DFT results

WMoFeB2 (space group Imm2) was studied in r²SCAN, where its states at the Fermi level per eV per atom of its element (W 5d) equals 0.44, its states at the Fermi level per eV per atom of its element (Mo 4d) equals 0.53, its states at the Fermi level per eV per atom of its element (Fe 3d) equals 0.77 and its states at the Fermi level per eV per atom of its element (B 2p) equals 0.071. tetragonal Pd5SbSe2 (space group I4/mmm) was studied in r²SCAN+rVV10, where its energy of formation equals -0.34 eV per atom. brannerite-type zinc metavanadate was studied in r²SCAN, where its shear modulus equals 37.2 GPa, its Young's modulus equals 92.5 GPa, its Poisson ratio equals 0.24, its density equals 4.36 g/cm³, its hydrostatic bulk modulus equals 27.2 GPa and its universal anisotropy index equals 6.0. When ZnV2O6 (C2/m) is measured, the bulk modulus is 129 GPa (monoclinic ambient phase, 300 K, high-pressure synchrotron powder XRD). When ZnV2O6 (C2) is measured, the density is 4350 kg/m³. Within r²SCAN, tetragonal SrCa2B18 (space group P4/mmm) is found to have an interband ε2 (3 eV) of 6.7 and an interband ε2 (5 eV) of 8.0. tetragonal Mo4Al3 (space group I4/mmm) was studied in r²SCAN, where its permittivity at 633 nm (ε1) equals 19 and its permittivity at 633 nm (ε2) equals 22. orthorhombic Eu3Ag2In9 (space group Immm) was studied in r²SCAN, where its largest spin moment within a sphere equals 6.94 μB. Within r²SCAN, orthorhombic Ni3Cu3Zn2 (space group Pmmm) is found to have an elastic constant (C44) of 113 GPa, an elastic constant (C55) of 117 GPa and an elastic constant (C66) of 99.9 GPa. Within r²SCAN, hexagonal YCu2Sn (space group P6_3/mmc) is found to have a nearest neighbours (Cu–Cu) of 2.66 Å, a nearest neighbours (Cu–Sn) of 2.69 Å and a nearest neighbours (Y–Cu) of 2.88 Å. Within r²SCAN+rVV10, cubic Sr3SnN (space group Pm-3m) is found to have a states at the Fermi level per eV per atom of its element (Sr 4d) of 0.45, a states at the Fermi level per eV per atom of its element (Sn 5s) of 0.008, a states at the Fermi level per eV per atom of its element (Sn 5p) of 1.85 and a states at the Fermi level per eV per atom of its element (N 2p) of 0.47. trigonal NaTlSnF6 (space group P312) was studied in r²SCAN, where its mean electron mass equals 0.74 electron masses. Within r²SCAN, tetragonal Sr2Au3In4Bi (space group P-4m2) is found to have a states at the Fermi level per eV per atom of its element (Sr 4d) of 0.36, a states at the Fermi level per eV per atom of its element (Au 5d) of 0.066, a states at the Fermi level per eV per atom of its element (In 5s) of 0.041, a states at the Fermi level per eV per atom of its element (In 5p) of 0.38, a states at the Fermi level per eV per atom of its element (Bi 6s) of 0.023 and a states at the Fermi level per eV per atom of its element (Bi 6p) of 0.25. tetragonal Pd4CuZn5 (space group P4/mmm) was studied in r²SCAN, where its permittivity at 633 nm (ε1) equals -10 and its permittivity at 633 nm (ε2) equals 8.6.